Calculated properties

At the HSE06 level, Ti4AsSiN2 (P-6m2, #187) shows an energy of formation of -1.31 eV per atom.
At the r²SCAN level, BaAu2GeSe4 (I222) (on the lattice of BaAu2SiSe4) shows a mean distance to the nearest neighbour of 2.522 Å and a mean distance from the Ge site to its 4 nearest neighbours of 2.382 Å.
At the LDA level, Pb3O4 (Pbam, #55) (+1.5% (100) biaxial strain) shows a volume of 16.1 Å³ per atom. In the lab, unstrained Pb3O4 (P42/mbc) shows a volume of 18.20 Å³/atom (293 K, diffraction).
According to r²SCAN, HfZr2C3 (P3m1, #156) has a lowest optical phonon at the zone centre (negative if imaginary) of 76.42 cm⁻¹.